When CdBe₄Te₅ (I4̄) is calculated with HSE, the theoretical direct band gap is 3.32 eV and the theoretical E_gap with SO coupling is 2.57 eV.

We ran r²SCAN on CsTa₁₄W₂₀Sb₄ (P4/mmm) and found that its elongation of the Wulff polyhedron is 1, its flatness of the equilibrium crystal habit is 8.87, its area fraction of the dominant facet family in the Wulff shape is 82 %, its area-averaged γ of the equilibrium crystal shape (ECS) is 0.61 J m⁻² and its sphericity of the Wulff shape is 0.46.

When As₂O₃ (P2₁) is calculated with HSE, the theoretical E_gap is 4.3 eV. In experiments on As2O3 (phase not stated), the band gap is 4.0 eV (approximate value).

We ran r²SCAN on a V_Ti⁰ center in Zr₃Ti₆SbO₂₀ (P1) (Ti-rich regime) and found that its E_form is 8.4 eV.

When Co₃Sn₆RuTe₆ (R3̄) is calculated with r²SCAN, the mean atomic volume is 24 Å³/atom.

We ran r²SCAN on Ir₄ZnAl₃ (Pmmm) and found that its magnetic moment is 0.0 Bohr magnetons per atom.

We ran HSE06+MBD-FI (on r²SCAN+rVV10's structures) on NiGa2Se4 (P-3m1) (scheme: MBD-FI, parts: layers) and found that its HSE06 exfoliation energy per unit area with many-body dispersion (MBD-FI) is 11.8 meV Å⁻².

When Yb₄SiTe₂(001) surface (I4̄2d) is calculated with r²SCAN, the ionization energy is 3.1 eV.

When Li₂ZnOsO₆ (R3) is calculated with HSE, the theoretical direct band gap is 2.26 eV and the theoretical E_gap with SO coupling is 1.94 eV.

When Rb₃AlO₃ (C2/m) is calculated with r²SCAN, the mean atomic volume is 19 Å³/atom.

We ran r²SCAN on ilmenite KSbO₃ and found that its mean atomic volume is 15 Å³/atom. Experimentally, it has a volume of 15.11 Å³/atom (diffraction).

We ran evGW0 on pyrochlore Y2Ge2O7 (Fd-3m) and found that its theoretical E_gap is 6.1 eV.